* sillenite-type TiBi12O20, using the r²SCAN-relaxed structure: G₀W₀@PBE computed E_gap 3.50 eV; vs lab value: band gap 3.1 eV (sillenite, single crystal)
* CdCl2-type NiCl2 [R-3m, #166], using the Hubbard-U-corrected r2SCAN-rVV10 structure: G₀W₀@r2SCAN (remark: by VASP) computed E_gap 4.37 eV; vs lab value: band gap 4.7 eV
* PbFeO4B [Pnma, #62]: B3LYP computed E_gap 3.51 eV
* BaPd(IO3)4 [P1]: PBE0 computed E_gap 4.72 eV; vs lab value: band gap 1.97 eV (UV-vis diffuse reflectance)
* defect chalcopyrite HgIn2Te4 [I-4], on the r2SCAN+rVV10 structure: CAM-B3LYP computed E_gap 3.51 eV; vs lab value: band gap 0.86 eV (defect chalcopyrite, 298 K, structure assignment uncertain)
* KBO2 [R-3c, #167]: HSE06 hybrid DFT computed E_gap 5.83 eV
* Cd4As2I3 [Pa-3, #205], geometry optimized at the r²SCAN+rVV10 level: B3LYP computed E_gap 2.48 eV
* zinc-blende CdSe [F-43m]: revTPSS computed E_gap 0.74 eV; vs lab value: band gap 1.7 eV (zincblende, 300 K)
* InBa2SbSe5 [Cmc2_1, #36]: HSE06 hybrid DFT computed E_gap 1.51 eV; vs lab value: band gap 1.92 eV (powder)
* zinc telluride ZnTe: B3LYP computed E_gap 2.05 eV; vs lab value: band gap 2.26 eV (bulk)
* MoAg2I4O14 [C2/c, #15]: HSE06+D3 computed E_gap 3.47 eV
* rock-salt CaTe [Fm-3m, #225]: B3LYP computed E_gap 2.95 eV; vs lab value: optical gap 4.1 eV
* spinel Cr2FeO4: HSE06+D3 (remark: D3 may have made this false) computed E_gap 3.01 eV; vs lab value: Cr2FeO4 (Fddd): band gap 2.5 eV (single crystal, 10 K, optical conductivity onset from reflectivity)
* K3Cu3Th2S7 [Cmcm], on the r2SCAN structure: mBJ computed E_gap 1.77 eV; vs lab value: optical gap 2.49 eV (at an unstated temperature, by optical spectroscopy)
* ilmenite NaBiO3 [R-3], on the r2SCAN structure: LC-ωPBE computed E_gap 7.67 eV; vs lab value: band gap 2.6 eV
* chalcopyrite ZnGeP2 [I-42d], on the r2SCAN structure: r2SCANh computed E_gap 1.91 eV; vs lab value: band gap 2.2 eV (chalcopyrite, 0 K, direct)
* Sr2Co2O5 [Ima2]: vdW-DF3-opt2 computed E_gap 0.00 eV
* CdCl2-type NiI2 [R-3m]: r2SCAN meta-GGA computed E_gap 1.20 eV; vs lab value: optical gap 1.58 eV (assuming an indirect gap, at 7 K, from a Tauc plot of photocurrent, on a thick exfoliated flake)
* brannerite-type V2MgO6: HSE06 hybrid DFT (remark: it relaxed far from the starting structure) computed E_gap 4.26 eV
* zinc-blende GaSb [F-43m], on the r2SCAN+rVV10 structure: LC-ωPBE computed E_gap 4.96 eV; vs lab value: band gap 0.67 eV
* silver molybdenum oxide Ag2MoO4 [Fd-3m, #227]: r2SCANh computed E_gap 3.33 eV; vs lab value: optical gap 3.38 eV (the highest of five samples, the lowest being 3.30 eV, at an unstated temperature, by diffuse reflectance, on a powder)
* orthorhombic SnCaO3: HSEsol computed E_gap 4.40 eV; vs lab value: band gap 4.4 eV (powder, diffuse reflectance)
* half-Heusler BiPdGd: LAK computed E_gap 0.00 eV; vs lab value: band gap 0.08 eV (polycrystal, Arrhenius slope of high-temperature resistivity)
* KIn(TeO3)2 [Pnma]: PBE0 computed E_gap 5.01 eV